HSE gives Cd₂Al₃GaTe₈ [No. 5] an enthalpy of formation of -0.57 eV atom⁻¹.
SevenNet-l3i5 (machine-learned potential) gives AgCuAl2S4 [I-42m] (+1.5% biaxial strain in the (001) plane) a mean atomic volume of 20.3 Å³ per atom.
r²SCAN+rVV10+SOC predicts that HfWSe₄ [No. 164] has a mean atomic volume of 22.8 Å³ per atom.
PET-MAD-S 1.6 (machine-learned potential) gives Ba6Bi3N2 [I4/mmm] (+2% uniaxial strain along [110], other dimensions held) an elastic strain energy of 2.515 meV atom⁻¹ and a uniaxial stress σ (positive in tension) of 1.067 GPa.
SOGGA gives VNiSi [No. 189] (remark: not the ground state) a D(E) averaged from about 0.2 eV below to about 0.2 eV above E_F of 0.953 states/eV per atom, a degree of spin polarisation around E_F of 16.44 %, a largest single-site spin moment (m_max) of 0.397 Bohr magnetons and a ΔE (vs. Pnma phase) of 38.39 meV atom⁻¹.
SevenNet-l3i5 (machine-learned potential) predicts that Ti₂InC [No. 160] has a mean atomic volume of 15.3 Å³ per atom.
SevenNet-0 (machine-learned potential) predicts that chromium gallium carbide MAX phase has an elastic stiffness constant C44 of 42.68 GPa, a Poisson's ratio (Voigt–Reuss–Hill average) of 0.372, a polycrystalline longitudinal sound velocity of 5.376 km s⁻¹, a transverse sound velocity v_t of the polycrystalline aggregate of 2.429 km s⁻¹ and an elastic Debye temperature θ_D of 364.6 K.
r²SCAN gives RuCoPbO6 [P312] (-1.5% uniaxial strain along [0001]) a mean atomic volume of 11.9 Å³ per atom.
TM gives SrCaFeGeO₆ [No. 129] (remark: doubtful: it includes the strain energy of another functional's geometry) an enthalpy of formation of -2.24 eV atom⁻¹.
PBEsol+D3 predicts that CuGaClBr3 [P1] has an electron band mass of 0.41 m₀.
GGA-PBEsol predicts that W₃MoO₁₂ [No. 107] (-2.4% uniaxial strain parallel to [100]) (remark: doubtful) has an extinction coefficient k at 589 nm of 0.503.
DFT-LDA predicts that Nb₂Ni [No. 65] (Amm2 atomic arrangement) has a D(E) averaged from about 0.4 eV below to about 0.4 eV above E_F of 1.102 states/eV per atom.
GGA-PBEsol predicts that Ni₄Mo₃WSe₁₆ [No. 5] has an enthalpy of formation of -0.29 eV atom⁻¹.
GGA-PBEsol predicts that Y₂MnCo₃ [No. 166] has a theoretical energy gap of 0.00 eV.
MVS gives RuPdGe₂Si₂ [No. 166] a D(E) averaged from about 0.2 eV below to about 0.2 eV above E_F of 0.359 states/eV per atom.
r²SCAN predicts that Au₅Li₄ [No. 139] has a D_calc of 11.49 g/cm³, a ⟨d_NN⟩ of 2.668 Å, an a-axis lattice constant of 8.485 Å, a cell parameter along the c axis of 4.065 Å and a mean Li-site bond distance (CN = 12) of 2.900 Å.
As measured, unstrained Mn3WO6 (Ni3TeO6-type, R3) has an ordered moment of 4.4 μB (for Mn, 5 K, neutron powder diffraction). rSCAN predicts that Mn₃WO₆ [No. 148] (-1.5% uniaxial strain parallel to [112̄0]) (remark: not the ground state) has a largest single-site spin moment (m_max) of 4.482 Bohr magnetons.
r²SCAN gives Al₄PBiSb₂ [No. 121] an enthalpy of formation of -0.25 eV atom⁻¹.
PBEsol+DMFT gives MnIrPt₆ [No. 139] ((001)-plane biaxial strain: +1.2%) a theoretical energy gap of 0.00 eV.
When OsP4 (r, CdP4 type, P21/c) is measured, the band gap is 0.4 eV (powder, 300 to 500 K, thermal gap, twice the resistivity activation energy, resistivity vs temperature). HSE12 gives OsP4 [C2221] a theoretical energy gap of 1.68 eV.
r²SCAN predicts that RuAg₇ [No. 139] has a bulk elastic modulus of 110 GPa.
MS-PBEl gives Ag6GeSO8 [I41/amd] (-0.5% biaxial strain in the (001) plane) an elastic strain energy of 0.281 meV atom⁻¹ and an average in-plane stress (tensile positive) of -0.395 GPa.
HSE gives CsKNa₂Mg₄P₄ [No. 107] an enthalpy of formation of -0.67 eV atom⁻¹.
DFT-LDA gives HfPtO₄ [No. 12] (remark: doubtful: it includes the strain energy of another functional's geometry) an enthalpy of formation of -2.11 eV atom⁻¹.